AM05 run on Cu1 Mo3 (Pm-3n) finished: ΔEf = 0.14 eV/atom
AM05 run on Ni8 Pd1 Pt1 (P4/m) (remark: doubtful: it includes the strain energy of another functional's geometry) finished: excess enthalpy over a mechanical mixture of I4/m PtNi4 and I4/m PdNi4 = 0.516 meV/atom
r2SCAN+D3(BJ) run on orthorhombic tridymite (silicon dioxide) (C2221), at p = 1.5 GPa finished: V/N = 13.5 A^3/atom; vs experiment: SiO2 (C2221) at ambient pressure: volume 15.08 Å³/atom (diffraction)
r2SCAN run on SrCu2Te2 (I4/mmm), -1.2% uniaxial strain along [100] finished: V/N = 24.3 A^3/atom